Computed values

Crystal, Space group, System, Method, Remark, Result, expt.
CsKH₆HfO₆, R3, -, DFT-PBE, doubtful: it relaxed to a cell whose proportions differ from the given one's by over 8%, hole mass (harmonic mean over directions) 3.254 m_e, -
ordered ZnS₀.₆Se₀.₄, Cm, uniaxial [001] strain of +3%, DFT-PBE, -, "hole mass (harmonic mean over directions) 0.307 m_e; energy relative to the unstrained cell 5.965 meV/atom; uniaxial stress, positive in tension 3.058 GPa", -
In₅AlP₆, Cm, uniaxial [001] strain of +3%, RPBE, -, hole mass (harmonic mean over directions) 0.183 m_e, -
clinoenstatite-type MgGeO₃, -, at p = 1.5 GPa, PBEsol+D3(BJ), -, hole mass (harmonic mean over directions) 1.892 m_e, -
ordered Cd₀.₄Zn₀.₆S, R3m, -, DFT-PBEsol, -, hole mass (harmonic mean over directions) 0.408 m_e, -
ordered Hf₀.₅Zr₀.₅O₂, Pc, -, DFT-PBE, doubtful, hole mass (harmonic mean over directions) 2.619 m_e, -
ordered W₀.₇₅Mo₀.₂₅SSe, Pm, "+1.5% uniaxial deformation along [010], cell otherwise fixed", DFT (LDA), -, hole mass (harmonic mean over directions) 0.759 m_e, -
BN, P-6m2, (0001) in-plane biaxial strain of +3%, GFN1-xTB (tight binding), doubtful, hole mass (harmonic mean over directions) 1.986 m_e, -
ordered In₀.₄Al₀.₆P₀.₂As₀.₈, Cm, -, PBE+D3(BJ), -, hole mass (harmonic mean over directions) 0.393 m_e, -
MgCdZnS₃, P3m1, -, WC, -, hole mass (harmonic mean over directions) 0.462 m_e, -
beta-ZrNCl, -, "under biaxial strain of -4.5% in the (0001) plane, other dimensions fixed", r2SCAN+D3(BJ), -, "hole mass (harmonic mean over directions) 0.696 m_e; energy relative to the unstrained cell 67.06 meV/atom; mean in-plane stress, positive in tension -15.23 GPa", -
ordered GaP₀.₁₂₅As₀.₈₇₅, Cm, +3.6% [001]/[010] shear strain, SCAN, -, hole mass (harmonic mean over directions) 0.085 m_e, -
ordered LiTa₀.₅Nb₀.₅O₃, R3, -, DFT-PBEsol, -, hole mass (harmonic mean over directions) 1.758 m_e, -
MgZnO2, P3m1, "+2% biaxial strain in the (10-10) plane, other dimensions held", DFT-PBEsol, doubtful, hole mass (harmonic mean over directions) 0.719 m_e, -
ordered RbCaCl₂.₅Br₀.₅, Cmmm, -, rev-vdW-DF2, doubtful, hole mass (harmonic mean over directions) 1.649 m_e, -
Ba3HfZr2O9, Cmmm, -, DFT-r2SCAN, doubtful, hole mass (harmonic mean over directions) 1.252 m_e, -
CdAlGaS₄, I-4, (110) in-plane biaxial strain of -1%, rev-vdW-DF2, -, "hole mass (harmonic mean over directions) 0.490 m_e; energy relative to the unstrained cell 1.203 meV/atom; mean in-plane stress, positive in tension -0.817 GPa", -
Na₄SnO₄, P-1, -, DFT-PBE, doubtful, hole mass (harmonic mean over directions) 7.569 m_e, -
CaCdAsI, Pmm2, -, DFT-PBE, doubtful, hole mass (harmonic mean over directions) 1.893 m_e, -
ordered In₀.₅Ga₀.₅P₀.₆₂₅As₀.₃₇₅, Cm, -, PBE+D3(BJ), -, hole mass (harmonic mean over directions) 0.106 m_e, -
rock-salt KCl, Fm-3m, -, DFT-r2SCAN, -, hole mass (harmonic mean over directions) 1.742 m_e; melting point 957.9 K, melting point = 1045 K (cubic)
AlB₅As₆, P-62m, -, GFN1-xTB (tight binding), doubtful: the gap is so narrow that the bands may be inverted, hole mass (harmonic mean over directions) 0.325 m_e, -
VTaO4, Cmc21, -, PBE+U, doubtful, hole mass (harmonic mean over directions) 3.863 m_e, -
cubic CsPbBr3, Pm-3m, +1.6% uniaxial strain along [111], DFT-r2SCAN, -, "hole mass (harmonic mean over directions) 0.180 m_e; energy relative to the unstrained cell 0.405 meV/atom; uniaxial stress, positive in tension 0.211 GPa", unstrained CsPbBr3 (Pnma): hole mass = 0.26 m_e (angle-resolved photoelectron spectroscopy)